{"formula": "BaCdF₄", "sg": "#36", "xc": "r2SCAN+rVV10", "formation energy [eV per atom]": -3.34}
{"formula": "Ga₃In₂O₁₂Y₃ garnet", "xc": "r2SCAN meta-GGA", "formation energy [eV per atom]": -2.74}
{"formula": "AuGaZr", "sg": "#187", "xc": "r2SCAN+rVV10", "formation energy [eV per atom]": -0.68}
{"formula": "Pd3Cu13", "sg": "P4/mmm", "xc": "r2SCAN meta-GGA", "formation energy [eV per atom]": -0.07}
{"formula": "LiHg3", "sg": "P63/mmc", "xc": "r2SCAN meta-GGA", "formation energy [eV per atom]": -0.21, "measured": "formation enthalpy -110 kJ/mol (give or take 0.022, at 291 K)"}
{"formula": "AlNO₂Zn₂", "sg": "#36", "xc": "r2SCAN meta-GGA", "formation energy [eV per atom]": -1.69}
{"formula": "La₃Mg₇Tl₄", "sg": "#12", "xc": "r2SCAN meta-GGA", "formation energy [eV per atom]": -0.34}
{"formula": "Mg2HgCdTe4", "sg": "I-42m", "xc": "r2SCAN+rVV10", "formation energy [eV per atom]": -0.68}
{"formula": "O₇Ti₂Zn₃", "sg": "#36", "xc": "r2SCAN meta-GGA", "formation energy [eV per atom]": -2.43}
{"formula": "ordered Ba₀.₈Sr₀.₂O", "sg": "#87", "xc": "r2SCANh", "formation energy [eV per atom]": -2.79}
{"formula": "Ga₂Mg₃Se₆", "sg": "#146", "xc": "r2SCAN+U", "formation energy [eV per atom]": -1.09}
{"formula": "Sr2MnO4", "sg": "I4/mmm", "xc": "r2SCAN meta-GGA", "formation energy [eV per atom]": -2.78}
{"formula": "ordered TiGe₀.₅Si₁.₅", "sg": "#20", "xc": "r2SCAN meta-GGA", "formation energy [eV per atom]": -0.47}
{"formula": "AlMnO₅Sm", "sg": "#55", "xc": "r2SCAN+U", "formation energy [eV per atom]": -3.05}
{"formula": "ordered Mg₀.₂₅Cd₀.₇₅Te", "sg": "#215", "xc": "r2SCAN+rVV10", "formation energy [eV per atom]": -0.64}
{"formula": "PmMg", "sg": "Pm-3m", "xc": "r2SCAN meta-GGA", "formation energy [eV per atom]": -0.12}
{"formula": "NTi₃Tl", "sg": "#63", "xc": "r2SCAN meta-GGA", "formation energy [eV per atom]": -0.90}
{"formula": "O₈Sn₃Ti", "sg": "#71", "xc": "HSE06 hybrid DFT", "formation energy [eV per atom]": -2.03}
{"formula": "B₆V₅", "sg": "#65", "xc": "r2SCAN meta-GGA", "formation energy [eV per atom]": -0.89}
{"formula": "tetragonal HfO₂", "xc": "HSE06 hybrid DFT", "formation energy [eV per atom]": -3.59, "measured": "HfO2 (phase not stated): formation enthalpy -271.5 kcal/mol (298 K)"}
{"formula": "CsGeS₅Ta", "sg": "#2", "xc": "r2SCAN+rVV10", "formation energy [eV per atom]": -1.03}
{"formula": "Ba₃Nb₂O₉Sr", "sg": "#164", "xc": "r2SCAN meta-GGA", "formation energy [eV per atom]": -3.19}
{"formula": "Co₇Ge₃", "sg": "#12", "xc": "r2SCAN meta-GGA", "formation energy [eV per atom]": 0.01}
{"formula": "AsScTi", "sg": "#139", "xc": "r2SCAN meta-GGA", "formation energy [eV per atom]": -1.11}